Computed values

When Sc2W2BC2 in P1, triclinic is calculated with PBEsol, the density of states within about 0.4 eV of the Fermi level is 0.422 states/eV per atom. We ran rev-vdW-DF2 on VTe2 in P63mc (at 2 GPa) and found that its volume is 24 Å³/atom. Measurements on VTe2 (C2/m) at ambient pressure find a volume of 24.47 Å³/atom (diffraction). When Cu3Mo13 intermetallic in Amm2, orthorhombic (shear strain of +1.5% between the [100] and [001] directions) is calculated with PET-OMAD-S (machine-learned potential), the energy relative to the unstrained cell is 0.889 meV/atom and the shear stress is 1.277 GPa. We ran r²SCAN+rVV10 on CrSb2Se6 in R3, rhombohedral and found that its theoretical band gap is 0.0 eV. When the cesium lead indium chloride CsPbInCl6 in P312, trigonal (biaxial ε∥ = -1.5%, (0001) plane) is calculated with PBEsol+D3(BJ), the theoretical smallest direct gap is 3.522 eV. We ran optPBE-vdW on CoNi3Ge2 in P3m1 (on the lattice of PtNi3Ge2) and found that its density of states within about 0.4 eV of the Fermi level is 0.760 states/eV per atom, its spin polarisation near the Fermi level is -4.98 % and its largest spin moment on one atom is 0.212 μB. We ran LDA on the hafnium vanadium platinum selenide HfVPt2Se8 in P2/m, monoclinic (NSP calculation) and found that its density of states within about 0.4 eV of the Fermi level is 0.508 states/eV per atom. When BeSiP2 in Amm2, orthorhombic is calculated with r2SCAN, the mean electron mass is 0.29 m_e. When HfSc3Zn2Al6 intermetallic in R3m, rhombohedral is calculated with PBEsol, the density of states within about 0.4 eV of the Fermi level is 0.641 states/eV per atom. When the silver cadmium indium selenide AgCd2InSe4 in I-42m, tetragonal is calculated with AM05, the shear modulus (Hill average) is 14.55 GPa, the Young's modulus (Hill average) is 40.02 GPa, the elastic constant C11 is 64.34 GPa, the elastic constant C12 is 48.83 GPa and the elastic constant C13 is 48.05 GPa. When CaAg2GeS4 in I-42m, tetragonal (uniaxial strain ∥ [001]: -1.5%) is calculated with HSE06, the volume is 22 Å³/atom. When PtSnMoTe6 in P3m1 is calculated with vdW-DF-C09, the density of states within about 0.2 eV of the Fermi level is 0.602 states/eV per atom. We ran HSE06 on the scandium bismuth sulfide ScBiS3 in R3c, rhombohedral (+2% biaxial strain in (0001), no Poisson relaxation) (remark: doubtful) and found that its mean electron mass is 0.62 m_e. When Ir4Pt6Ni2CuAu3 in P1 (at 1.5 GPa) is calculated with r2SCAN, the volume is 15 Å³/atom. We ran r2SCAN on In2GaBN4 in I-42m, tetragonal and found that its bulk modulus is 191 GPa. When Ga4BPAs4 in Imm2, orthorhombic (biaxial ε∥ = +2%, (100) plane) is calculated with GFN1-xTB (tight binding), the energy relative to the unstrained cell is 7.436 meV/atom and the mean in-plane stress, positive in tension is 2.714 GPa. We ran HSE06 on AgCl (silver(I) chloride) in R3m, rhombohedral and found that its theoretical smallest direct gap is 2.649 eV and its hole mass (harmonic mean over directions) is 0.917 m_e. When AgCl (phase not stated) is measured, the smallest direct gap is 5.46 eV (4.2 K, exciton peak plus binding energy, optical absorption). We ran HSEsol on Ti4GaC2S in P-6m2, hexagonal and found that its theoretical band gap is 0.0 eV. When Hf5N4 in R-3m is calculated with v2-sregTM, the density of states within about 0.2 eV of the Fermi level is 0.452 states/eV per atom. When Fe2RuAl3 intermetallic in P4/mmm, tetragonal is calculated with r2SCAN, the net moment is 0.6 μB/atom. We ran LAK on the barium platinum bismuth oxide BaPtBiO6 in P312, trigonal (remark: doubtful: it includes the strain energy of another functional's geometry) and found that its energy of formation is -1.4 eV/atom. When LaCdIn intermetallic in P6_3mc, hexagonal is calculated with PET-MAD-S 1.6 (machine-learned potential), the energy of formation is -0.6 eV/atom. When WTiMo2S8 in Imm2 (+0.8% uniaxial strain along [001]) is calculated with rev-vdW-DF2, the density of states within about 0.4 eV of the Fermi level is 0.302 states/eV per atom, the energy relative to the unstrained cell is 0.577 meV/atom and the uniaxial stress, positive in tension is 1.505 GPa. We ran MACE-MPA-0 (machine-learned potential) on Cu2BiScSe4 in I-42m and found that its lowest optical phonon at the zone centre (negative if imaginary) is 10.54 cm⁻¹. When KSbF4 in C2, monoclinic is calculated with mBJ (remark: doubtful), the hole mass (harmonic mean over directions) is 5.162 m_e. When Mg3SiO in Imma, orthorhombic is calculated with r2SCAN, the energy of formation is -1.1 eV/atom. When Hf2ZrMo3N6 in P-62m is calculated with LDA, the energy of formation is -1.3 eV/atom. We ran r2SCAN on Cr4Zn2CO in P-3m1 (remark: not the ground state; doubtful; without LO-TO splitting) and found that its top optical phonon is 722 cm-1. When PbSnO3 in C2/m is calculated with HSE06, the theoretical smallest direct gap is 3.144 eV and the median energy of the optical transitions is 7.595 eV. Experiment gives PbSnO3 (Fd-3m) a band gap of 2.8 eV (powder, UV-vis diffuse reflectance). We ran PET-OMat-S (machine-learned potential) on ordered Hf2.5Ti0.5Rh2 in P4/mmm, tetragonal and found that its elastic constant C44 is 55.45 GPa and its Poisson's ratio (Hill average) is 0.409. When monoclinic indium monoselenide is calculated with optB86b-vdW, the theoretical smallest direct gap is 1.190 eV. Experiment gives InSe (rhombohedral, R3m) a smallest direct gap of 1.35 eV. When Ru7Ir intermetallic in P4/mmm, tetragonal is calculated with SevenNet-0 (machine-learned potential) (remark: doubtful: it relaxed to a cell whose proportions differ from the given one's by over 8%), the volume is 14 Å³/atom.